Volume: calculated and measured

C6H16N6O6 (P21/c): experiment: 8.92 Å³/atom (diffraction) | calculated: r2SCAN+rVV10 8.23 Å³/atom
Rb3PbCl5 (Pnma): experiment: 31.65 Å³/atom (diffraction) | calculated: r2SCAN+rVV10 30.76 Å³/atom
HoNiGa4 (Cmcm): experiment: 16.76 Å³/atom (diffraction) | calculated: DFT (r2SCAN) 16.59 Å³/atom; DFT (PBE) 17.14 Å³/atom
FeAl2O4 spinel: experiment: 9.69 Å³/atom (diffraction) | calculated: hybrid DFT (HSE06) 9.63 Å³/atom; PBE0 9.63 Å³/atom; DFT (PBE) 9.88 Å³/atom
paraelectric KH2PO4: experiment: 12.02 Å³/atom (diffraction) | calculated: DFT (r2SCAN) 11.86 Å³/atom
NdMg12 (I4/mmm): experiment: 24.24 Å³/atom (diffraction) | calculated: DFT (r2SCAN) 23.87 Å³/atom
mullite-type Bi2Al4O9: experiment: 11.91 Å³/atom (300 K, diffraction); 11.87 Å³/atom (diffraction); 11.91 Å³/atom (diffraction); 11.90 Å³/atom (diffraction) | calculated: DFT (PBEsol) 11.93 Å³/atom; DFT (PBE) 12.36 Å³/atom; DFT (r2SCAN) 11.94 Å³/atom
RbTi2(PO4)3 (R-3c): experiment: 12.97 Å³/atom (295 K, diffraction) | calculated: DFT (PBE) 13.59 Å³/atom; DFT (PBEsol) 13.23 Å³/atom; hybrid DFT (HSE06) 13.13 Å³/atom
C7H7NO6Sr (P-1): experiment: 10.44 Å³/atom (293 K, diffraction) | calculated: r2SCAN+rVV10 10.05 Å³/atom
CrOBr (Pmmn): experiment: 17.40 Å³/atom (diffraction) | calculated: DFT (r2SCAN) 18.05 Å³/atom; DFT (LDA) 16.45 Å³/atom; DFT (PBE) 19.96 Å³/atom
Sr2Fe2OS2F2 (I4/mmm): experiment: 16.32 Å³/atom (293 K, diffraction) | calculated: DFT (PBE) 16.48 Å³/atom; DFT (r2SCAN) 16.18 Å³/atom; DFT (PBEsol) 15.28 Å³/atom
BiMo2O7(O3) (P21/m): experiment: 14.95 Å³/atom (diffraction) | calculated: r2SCAN+rVV10 14.05 Å³/atom